Computed values

compound & symmetry & method & calculated E$_g$^dir [eV] & lab value \\
\hline
Ba$_2$NaTe$_3$ & No. 12 & HSE06 & 1.38 & - \\
F$_2$MnP$_9$ & No. 164 & r2SCAN+rVV10 & 1.50 & - \\
BeAl2O4 & P-3m1 & r2SCAN & 7.42 & BeAl2O4 (Pnma): band gap 9.0 eV (single crystal, 300 K, estimate from VUV reflection and luminescence excitation spectra) \\
chalcopyrite BeGeP$_2$ & - & HSE06 & 1.90 & - \\